Computed values

compound	space group	case	method	remark	result	experiment
Sn2MgSb2(100) surface	Cmc21	film 7.1 angstroms in thickness	DFT-LDA	-	theoretical band gap 0.00 eV	-
Pt3PdRh4O8	R-3m	-	r2SCAN meta-GGA	-	volume 12.0 Å³/atom	-
In3Cu8Hf	P3m1	-	HSE06 hybrid DFT	-	density of states within about 0.4 eV of the Fermi level 0.254 states/eV per atom	-
SnNiRhLaAs	P4/nmm	-	HSE06 hybrid DFT	-	theoretical band gap 0.00 eV	-
NaTl2CrCl6	P-3m1	(10-10) surface, 17.9 Å film	r2SCAN+rVV10	-	electron affinity 4.16 eV	-
RhSr2BaO5(010) surface	Immm	film 5.9 angstroms in thickness	HSE06 hybrid DFT	doubtful: it includes the strain energy of another functional's geometry	surface energy 1.16 J/m2	-
Na2TiGeO5	P4/nmm	Sb substituting for Ge, 1 in 4	r2SCAN meta-GGA	doubtful	substitution energy 3.17 eV	-
ordered K0.5Li0.5Br(010) surface	Cmcm	film 7.2 angstroms in thickness	DFT (PBEsol)	-	electron affinity 2.63 eV	-
Sm-type lithium metal(0001) surface	-	film 5.0 angstroms in thickness	HSE06 hybrid DFT	-	theoretical band gap 0.00 eV	bulk Li (R-3m): band gap 0 eV (a metal, no gap)
WZrPdSe6	Cm	two-dimensional structure, 2L	HSEsol	doubtful	work function 5.78 eV	-
Ga3Ni4Sc4Si	P2/m	-	r2SCAN meta-GGA	-	density of states within about 0.4 eV of the Fermi level 0.652 states/eV per atom; energy of mixing from ScNiGa and ScNiSi in the Imma structure 0.539 meV/atom	-
β-cobalt aluminide	-	substitutional silicon impurity at the aluminum site, substituted fraction x = 1/16	r2SCAN+SOC	-	substitution energy 0.21 eV	-
IrPbNaH6(110) surface	F-43m	film 7.8 angstroms in thickness	HISS	-	electron affinity 2.56 eV	-
Mo4SSe2Te5	Cm	substitutional arsenic impurity at the selenium site (site 2 of 2), substituted fraction x = 1/4	optB88-vdW	-	theoretical gap between filled and empty levels 0.000 eV	-
ZnCo2Sc3	P4/mmm	-	MACE-MPA-0 (machine-learned potential)	without LO-TO splitting	highest zone-center phonon frequency 244 cm-1	-
Cd4MnS4Se	I-4	(100) surface, 9.2 Å film	HISS	-	largest spin moment on one atom 4.467 μB	-